Computed values

Q: What does HSE give for Cd5Hg2Se2Te5 in R3m?
A: The calculated smallest direct gap is 0.361 eV.

Q: What does r²SCAN give for In₃GaNPAs₂ in Cm?
A: The average volume per atom is 22.6 Å³/atom.

Q: What does r²SCAN+D3(BJ) give for ZrTi3Se12 in Cm (-1% uniaxial strain along [100])?
A: The calculated smallest direct gap is 0.456 eV.

Task: estimate the GGA-PBEsol result for Ni₃Te₄ in C2/m.
Answer: N(E) within ~0.2 eV of EF 0.558 states/eV per atom

Task: estimate the BLYP result for Y₂AuZn in Fm3̄m.
Answer: bulk modulus B 68 GPa

Q: What does r²SCAN+rVV10 give for PtNiF₂ in R3̄m ((0001) plane strained biaxially by +2.4%)?
A: The average volume per atom is 14.5 Å³/atom.

In experiments on unstrained Mn3B4 (Immm), the ordered moment is 0.44 μB (powder, for Mn, Mn at 4(g) site, neutron diffraction).
Task: estimate the r²SCAN result for Mn₃B₄ in Immm ((100) plane strained biaxially by -2.4%).
Answer: N(E) within ~0.2 eV of EF 0.336 states/eV per atom, DOS spin polarization near EF 0.19 % and highest spin magnetic moment among all atomic sites 2.365 Bohr magnetons

Task: estimate the HSE result for NiAs-type PtSn in P63/mmc.
Answer: N(E) within ~0.2 eV of EF 0.299 states/eV per atom and avg. Fermi velocity vF 12.25 10⁵ m/s

Q: What does r²SCAN give for Y₂Cu₄As₅ in I4/mmm (+1.6% axial strain in the [110] direction)?
A: The length of lattice vector a is 3.956 angstrom, the cell length c is 25.11 angstrom, the density is 6.817 g cm⁻³, the average nearest-neighbor distance ⟨dNN⟩ is 2.601 angstrom, the minimum first-shell coordination distance d_min of As is 2.436 angstrom and the longest As–X distance (X = first-shell neighbor) is 3.033 angstrom.

Q: What does SOGGA11 give for RbSeO₂F in P2₁/m?
A: The calculated smallest direct gap is 3.667 eV.

Task: estimate the GGA-PBEsol result for ZnRh7 in Fm-3m.
Answer: lowest Γ-point phonon frequency excluding acoustic modes (imaginary reported as negative) 115.9 cm⁻¹

Q: What does TPSS give for Ag7Ge in Fm-3m (+0.5% biaxial strain in the (001) plane)?
A: The calculated bandgap energy is 0.00 eV.

Q: What does r²SCAN give for Al₇P₆Sb in Cm (0.5 GPa)?
A: The hole effective mass (harmonic mean over directions) is 0.357 m_0.

Task: estimate the r²SCAN result for SrCoPdO₆ in P3̄1m (-1% axial strain in the [0001] direction).
Answer: length of lattice vector a 5.010 angstrom, cell length c 10.76 angstrom, density 4.956 g cm⁻³, average nearest-neighbor distance ⟨dNN⟩ 1.960 angstrom, minimum first-shell coordination distance d_min of Co 1.846 angstrom and longest Co–X distance (X = first-shell neighbor) 1.846 angstrom

Q: What does GGA-PBEsol give for Ba₂TiBiSe₆ in R3̄?
A: The average volume per atom is 28.1 Å³/atom.

Task: estimate the PBEsol+D3(BJ) result for Ca₂HgO₃ in P3̄m1.
Answer: calculated bandgap energy 1.52 eV

Q: What does HSE give for PtNi₃S₆ in R3̄ (R3̄ atomic arrangement with 50% mixed pairs) (remark: doubtful: it includes the strain energy of another functional's geometry)?
A: The ΔE vs. R3 order is -4.072 meV atom⁻¹.

Experiment gives unstrained SrCu2GeS4 (P32) a volume of 20.81 Å³/atom (diffraction).
Task: estimate the SevenNet-l3i5 (machine-learned potential) result for SrCu₂GeS₄ in P3₂21 (+1.5% axial strain in the [112̄0] direction).
Answer: average volume per atom 21.3 Å³/atom

Task: estimate the GGA-PBEsol result for Hf₅Ga₃ in P6₃/mcm ((0001) plane strained biaxially by +1.6%, remaining dimensions unchanged).
Answer: N(E) within ~0.4 eV of EF 0.815 states/eV per atom, energy relative to the unstrained structure 9.631 meV atom⁻¹ and average in-plane normal stress (+ tensile, − compressive) 5.026 GPa

Q: What does r²SCAN give for NiAlAsSe in R3m (using the ZnAlAsSe cell parameters)?
A: The N(E) within ~0.2 eV of EF is 0.496 states/eV per atom, the avg. Fermi velocity vF is 3.039 10⁵ m/s, the DOS spin polarization near EF is -43.49 % and the highest spin magnetic moment among all atomic sites is 1.267 Bohr magnetons.

Task: estimate the GGA-PBEsol result for Mg₂TaS₃ in P3̄m1.
Answer: bulk modulus B 107 GPa

Q: What does r²SCAN give for Mn6BGe2 in P-62m (+1% uniaxial strain along [11-20])?
A: The N(E) within ~0.2 eV of EF is 0.475 states/eV per atom, the DOS spin polarization near EF is -38.75 %, the highest spin magnetic moment among all atomic sites is 3.381 Bohr magnetons, the energy relative to the unstrained structure is 0.748 meV atom⁻¹ and the uniaxial normal stress (compression negative) is 1.925 GPa.

Q: What does rev-vdW-DF2 give for In₂Ge₂O₅ in P3̄m1?
A: The calculated bandgap energy is 0.31 eV.

Task: estimate the GGA-PBEsol result for Au₄AgSb in C2/m.
Answer: N(E) within ~0.2 eV of EF 0.338 states/eV per atom